Ir1 Sr3 Zn3(20-1) surface [C2/m]
functional: RPBE
OH adsorption energy (RPBE): -1.71 eV
Cl adsorption energy (RPBE): -2.67 eV
RPBE adsorption energy of Cl relative to that of OH: -0.968 eV

thallium tungstate (Tl2WO4) [P-3m1]
functional: hybrid DFT (HSE06)
formation enthalpy: -1.60 eV/atom
measured: Tl2WO4 (phase not stated): formation enthalpy = -1159 kJ/mol (298 K)

Sc4AgAlSi4 [P4/m], neutral Sc vacancy, Sc-rich
functional: DFT (r2SCAN)
formation energy E_f: 3.36 eV

STPP (Na5P3O10) [C2/c]
functional: GW (G0W0 from r2SCAN)
calculated bandgap energy: 8.65 eV

defect chalcopyrite HgIn2Te4 [I-4]
functional: DFT (r2SCAN)
volume: 36.3 A^3/atom
measured: volume = 33.81 Å³/atom (diffraction)

C6 Ta5 Ti1(131) surface [C2/m]
functional: DFT (r2SCAN)
surface energy per unit area: 1.78 J/m²

Ge1 Li2 Te3 [C2/m]
functional: r2SCAN+rVV10
formation enthalpy: -0.48 eV/atom

Sc3MgN [Pm-3m], (310) surface
functional: DFT (r2SCAN)
surface energy per unit area: 1.55 J/m²

Al3 Fe4 Si1 [P4/mmm]
functional: DFT (r2SCAN)
volume: 11.8 A^3/atom

Zn8Ti7RuN16 [P1], no spin
functional: r2SCANh
calculated bandgap energy: 1.44 eV

Ca3 Se4 Sn1 [R-3m]
functional: hybrid DFT (HSE06)
calculated lowest direct bandgap: 2.06 eV

Al2 S8 Zn5 [I-4m2]
functional: HSE06 with spin-orbit coupling
calculated bandgap energy: 3.61 eV